Calculated properties

With HSEsol, we obtain for a two-dimensional crystal of Bi2GeS2Te2 in R3m (layer count 2) (remark: doubtful) a computed electronic band gap of 0.5 eV.
With vdW-DF2, we obtain for Nb on the Mo site (Nb_Mo) in 2H-MoS2 in P63/mmc (1-in-8 doping, with +1.5% equibiaxial strain parallel to (0001)) (remark: doubtful: it relaxed to a cell whose proportions differ from the given one's by over 8%) a substitution energy of -0.3 eV.
Calculations on the (010) facet of GeSc2Se2Te2 in Imm2 (film 8.5 angstroms in thickness) with PBEsol yield a specific surface energy of 0.4 J/m².
Calculations on a neutral Al-on-Sc antisite (site 3 of 3) in Sc3InAlN5 in R3m (30-atom cell) with r²SCAN yield a computed maximum gap around the Fermi energy of 1.603 eV and a computed E_gap (HOMO-LUMO) of 1.603 eV.
With PBE, we obtain for the (100) facet of RuB2-type B2Os (film 5.7 angstroms in thickness) a computed electronic band gap of 0.0 eV. Experiment gives bulk B2Os (orthorhombic, Pmmn) a band gap of 0 eV (metallic, no gap).
With PBEsol, we obtain for the (10-10) surface of WN in P63mc (10.0 Å film) a specific surface energy of 1.4 J/m².
Calculations on the (110) facet of FeNiPt2 in Pmmm (film 4.3 angstroms in thickness) with PBEsol yield a specific surface energy of 2.0 J/m².
With PBE, we obtain for a neutral missing C atom (V_C) (site 2 of 2) in C3NZr4 in R-3m (32-atom supercell, referenced to the pure elements) a defect formation energy of 1.5 eV.
With r²SCAN, we obtain for Co on the Al site (Co_Al) in γ-AlLiO2 (substitution level 1/8) a computed maximum gap around the Fermi energy of 1.407 eV and a computed E_gap (HOMO-LUMO) of 0.903 eV.
With PBE, we obtain for a neutral Zn vacancy in ZnSnAs2 in P3m1 (36-atom cell, from the pure elements) a defect formation energy of 1.8 eV.
With TPSS, we obtain for Sr on the Ba site (Sr_Ba) in BaMn2Sb2 in I4/mmm (substitution level 1/5) (remark: doubtful) a M_tot per cell of 0.000 μB.
With rev-vdW-DF2, we obtain for a two-dimensional crystal of 2H-Te2W in P63/mmc (1L nanosheet) a mean nearest-neighbor separation of 2.732 Å, a height difference Δz between the highest and lowest atoms of 3.631 Å and an a-axis lattice constant of 3.537 Å.
Calculations on Hf on the In site (Hf_In) (site 1 of 2) in AlInSb2 in Cm (Hf doping level: 12.5%) with PBEsol yield an a-axis lattice constant of 14.87 Å, a b lattice parameter of 4.470 Å, a c-axis lattice parameter of 7.799 Å, a mean distance between the dopant and its 4 nearest neighbours of 2.786 Å and a volumetric strain based on volume per atom of 0.301 %.
Calculations on the (11-20) facet of AlCu in R-3m (film 9.6 angstroms in thickness) with r²SCAN yield a workfunction of 4.4 eV.
Calculations on the (010) facet of AsCeRh in Pnma (film 4.3 angstroms in thickness) with LDA yield a computed smallest direct gap of 0.217 eV.
With LDA, we obtain for Fe on the Ir site (Fe_Ir) in IrSi4Ti3 in Pm (substitution level 1/4) a near-Fermi-level density of states (DOS, window half-width ≈ 0.4 eV) of 0.557 states/eV per atom.
Calculations on ZrSiC2 in R3m with PET-OMat-S (machine-learned potential) yield a lowest zone-center optical phonon frequency (negative if imaginary) of 137.7 cm⁻¹.
Calculations on a neutral Sn antisite on the Te site (Sn_Te) in SnTe in R-3m (in-plane strain: +0.75% biaxial, plane: (0001), cell size: 32 atoms, μ_Te at the Te-rich limit) with r²SCAN (remark: doubtful: it includes the strain energy of another functional's geometry) yield a defect formation energy of 1.9 eV.
With PBEsol, we obtain for a neutral missing Sb atom (V_Sb) (site 4 of 4) in AlB4NSb4 in Cm (supercell size: 30 atoms) a computed E_gap (HOMO-LUMO) of 0.000 eV.
With r²SCAN, we obtain for a neutral missing Si atom (V_Si) in Ge2N4Si in I-42d (supercell size: 28 atoms) a mean radial displacement of the defect's first coordination shell (positive outward) of 0.089 Å and a largest displacement magnitude among host-lattice atoms of 0.134 Å.
With r²SCAN, we obtain for the (100) surface of Lu4S5O in C2 (14.7 Å film) a computed electronic band gap of 2.9 eV.
Calculations on Ba5CaN2Sb2 in I4/mmm with MACE-MPA-0+D3(BJ) (machine-learned potential) yield a formation energy from the elements of -0.9 eV/atom.
With PBE, we obtain for AsCdMg2P in P3m1 an a-axis lattice constant of 4.247 Å and a c-axis lattice parameter of 6.803 Å.
Calculations on the (001) facet of HILi2O in Pnma (film 6.6 angstroms in thickness) with r²SCAN yield an electron affinity of 1.7 eV.